Simulation summary

Mg₅HgSe₄Te₂ (#156)
functional: SevenNet-0 (machine-learned potential)
volume per atom: 29.9 Å^3/atom

CuCrO₂ (#63), uniaxial [100] strain of -3%
functional: r2SCAN
volume per atom: 10.6 Å^3/atom
experimental value: unstrained CuCrO2 (R-3m): volume 10.91 Å³/atom (diffraction)

Sc₂Te₂S (#15)
functional: HISS+SOC
volume per atom: 26.5 Å^3/atom

Ga3AlAs2Sb2 (R3m), +1% uniaxial strain along [1-100]
functional: r2SCAN
volume per atom: 26.1 Å^3/atom

Rb₂TeBrCl₅ (#8)
functional: SevenNet-l3i5 (machine-learned potential)
volume per atom: 34.1 Å^3/atom

Pb₂Sn₂HgTe₅ (#8)
functional: r2SCAN
volume per atom: 33.7 Å^3/atom

Ti₃Ag₄ (#139)
functional: HISS
volume per atom: 17.1 Å^3/atom

NaAg₃ZrS₄ (#215)
functional: HSE06
volume per atom: 25.8 Å^3/atom

Ga2Al4Sb3As3 (Pmm2)
functional: PBEsol
volume per atom: 25.8 Å^3/atom

Hg₂SiS₄ (#121)
functional: OFR2
volume per atom: 24.2 Å^3/atom

VFe3 (Pm-3m)
functional: r²SCAN-L
remark: doubtful
volume per atom: 11.8 Å^3/atom

Au₂ZnGeTe₂Se₂ (#1)
functional: r2SCAN
volume per atom: 27.5 Å^3/atom

RbLiWO₄ (#82)
functional: AM05
volume per atom: 19.0 Å^3/atom

Mg₂CdSn₂Te₅ (#160)
functional: PBEsol
volume per atom: 37.1 Å^3/atom

LaAl₂Ge₂ (#164)
functional: r²SCAN+rVV10
volume per atom: 22.3 Å^3/atom
experimental value: volume 22.43 Å³/atom (diffraction)

LaAuSi (#51)
functional: r2SCAN
volume per atom: 23.5 Å^3/atom

Ga2STe2 (Imm2)
functional: r2SCAN
volume per atom: 29.3 Å^3/atom

Zr₂In (#194)
functional: r2SCAN
volume per atom: 22.4 Å^3/atom

ZnZrF₆ (#148)
functional: PBEsol
remark: doubtful
volume per atom: 16.2 Å^3/atom

BaBi₂ZrO₆ (#148)
functional: SCAN+rVV10
volume per atom: 17.2 Å^3/atom

Sc3InO (Pm-3m)
functional: MACE-MPA-0 (machine-learned potential)
volume per atom: 18.0 Å^3/atom

Ti₄N (#221)
functional: PET-MAD-S 1.6 (machine-learned potential)
volume per atom: 14.5 Å^3/atom

2H-Au
functional: mBEEF
volume per atom: 17.0 Å^3/atom
experimental value: volume 17.77 Å³/atom (diffraction)

AuCu (#221)
functional: r²SCAN+rVV10
volume per atom: 14.3 Å^3/atom
experimental value: AuCu (P4/mmm): volume 14.39 Å³/atom (diffraction)

Ti₃NbGa₂N₂ (#156)
functional: HISS
volume per atom: 12.9 Å^3/atom

Cu₂Ga₃ (#164)
functional: r2SCAN
volume per atom: 14.9 Å^3/atom

Sr₂Ca₂Mg₂Sb₂AsP (#8)
functional: r2SCAN
volume per atom: 28.7 Å^3/atom

Tl₂AsF₅ (#107)
functional: LDA
volume per atom: 17.4 Å^3/atom

InSbO4 (F-43m)
functional: r2SCAN
volume per atom: 29.2 Å^3/atom

LaAlSeS (Pm)
functional: PBEsol+D3
volume per atom: 22.0 Å^3/atom

CdHfN₂ (#166), biaxially strained by -1.6% in the (0001) plane
functional: WC
volume per atom: 12.3 Å^3/atom

SnSi₅C₆ (#156)
functional: GFN1-xTB (tight binding)
volume per atom: 11.6 Å^3/atom